* CuCo2Ni3 (No. 12): MACE-MPA-0 (machine-learned potential) G_Hill 95.87 GPa, Hill-averaged Young's modulus 247.2 GPa
* InAlAsBi (P3m1): optB88-vdW formation enthalpy -0.14 eV/atom
* Ti4Co7Si6 (No. 229): DFT-PBEsol cell volume per atom 12.0 Å³ per atom
* Sb2Se2Te, free-standing 2D crystal, +1.5% biaxial strain in its plane: DFT (r2SCAN) VBM depth below vacuum 5.74 eV
* InGaNSb (No. 156), +1% biaxial strain in the (0001) plane: DFT-PBEsol (remark: doubtful) Fermi-surface average of vF 4.207 10⁵ m/s
* cubic BaFeO3: DFT-PBE DOS within ~0.2 eV of EF 0.229 states/eV per atom, electron spin polarization in an energy window around EF -22.89 %, highest spin moment of any atom 2.845 μ_B
* cubic SrTiO3 (No. 221), +1% uniaxial strain along [001]: DFT (LDA) average electron effective mass 0.55 m_e; vs observed: SrTiO3 (Pm-3m): electron mass = 1.5 mₑ (a cyclotron mass, at a low temperature, by quantum oscillations, on electron-doped single crystals)
* Na2BiNbO6 (No. 146), on the lattice of Na2TaNbO6: vdW-DF-C09 reciprocal of the direction-averaged inverse hole effective mass 5.162 m_e
* ordered Ba0.5Sr0.5TiO3 (No. 6), +2.4% biaxial strain in the (001) plane: DFT-PBE cell parameter a 4.138 Å, unit-cell edge length b 4.054 Å, c-axis lattice parameter 7.843 Å, crystal density 5.259 g/cm^3, average nearest-neighbor distance 2.079 Å, shortest Ba nearest-neighbour distance 2.820 Å
* ScB5P6 (No. 38), on the lattice of AlB5P6: PBE+D3(BJ) DOS within ~0.4 eV of EF 0.172 states/eV per atom
* Sn3Si4C3Ge4 (No. 160): SevenNet-0 (machine-learned potential) (remark: doubtful: it includes the strain energy of another functional's geometry) formation enthalpy 0.36 eV/atom
* ZnPbS2 (No. 99): rev-vdW-DF2 formation enthalpy -0.45 eV/atom
* Fe2Co3Ni3 (P4mm), +3% biaxial strain in the (001) plane: DFT-PBEsol cell parameter a 3.592 Å, c-axis lattice parameter 6.705 Å, crystal density 8.919 g/cm^3, average nearest-neighbor distance 2.446 Å, shortest Ni nearest-neighbour distance 2.454 Å, distance from Ni to its farthest first-shell neighbor 2.540 Å
* Cu2CoAl (P-3m1), -0.75% uniaxial strain along [0001]: DFT-PBEsol net spin moment 0.00 μB/atom
* ordered PbS0.5Se0.5 (No. 166): B3LYP computed direct band gap 1.458 eV; vs observed: PbS0.5Se0.5 (alloy, Fm-3m): band gap = 0.33 eV (300 K)
* ordered Hf0.5Ti0.5VO4 (No. 35): hybrid DFT (HSE06) net spin moment 0.17 μB/atom
* Zn3MoN4 (No. 26): DFT-PBEsol cell volume per atom 12.3 Å³ per atom; vs observed: Zn3MoN4 (Pmn21): volume = 12.33 Å³/atom (295 K, diffraction)
* PdSn4 (Ccce), -1% uniaxial strain along [001]: DFT (r2SCAN) cell volume per atom 24.1 Å³ per atom; vs observed: unstrained PdSn4 (Ccce): volume = 23.55 Å³/atom (diffraction)
* HfTaB2 (No. 123), on the lattice of HfTaC2: DFT-PBEsol DOS within ~0.2 eV of EF 0.281 states/eV per atom, Fermi-surface average of vF 8.343 10⁵ m/s
* NaSr4V3O12 (Im-3m): PBE+U highest spin moment of any atom 0.000 μ_B
* GeSi2N4 (P21/m): DFT-PBE cell volume per atom 11.4 Å³ per atom
* HfZrO4 (R-3m), at 6 GPa: DFT-PBEsol cell volume per atom 10.5 Å³ per atom
* ordered KTa0.5Nb0.5O3 (No. 123), at 2 GPa: rev-vdW-DF2 cell volume per atom 12.7 Å³ per atom
* CaMg4Fe (No. 51): DFT-PBE net spin moment 0.00 μB/atom